DFT results

Compound; Symmetry; Case; Method; Remark; Result; measured
AuNi3Sn4; C2/m; -; MACE-MPA-0 (machine-learned potential); without LO-TO splitting; highest zone-center phonon frequency 220 cm⁻¹; -
CuAuSb; P4/nmm; -; r2SCAN; -; density of states within about 0.4 eV of the Fermi level 0.350 states/eV per atom; -
AgTlVO4; Pnma; -; r2SCAN; -; net magnetic moment 0.00 μB per atom; -
Pb2Cd2S3Se; P3m1; -; PBEsol; -; formation energy -0.44 eV per atom; -
AgSbSSe; P21/m; -; PBEsol; -; formation energy -0.18 eV per atom; -
high quartz (SiO₂); -; -1.2% biaxial strain in the (10-10) plane; optB88-vdW; -; calculated smallest direct gap 5.909 eV; unstrained SiO2 (P42/mnm): optical gap = 8.75 eV (single crystal, 290 K, optical absorption threshold)
ordered In₀.₅Ga₀.₅N; P3m1; +0.75% uniaxial strain along [1-100]; GFN1-xTB (tight binding); -; lowest optical phonon at the zone centre (negative if imaginary) 78.64 cm⁻¹; -
Ga₂In₂P₂SbAs; P1; -; PBE0; doubtful: it includes the strain energy of another functional's geometry; energy relative to the Pm order with 62% unlike pairs 11.09 meV/atom; -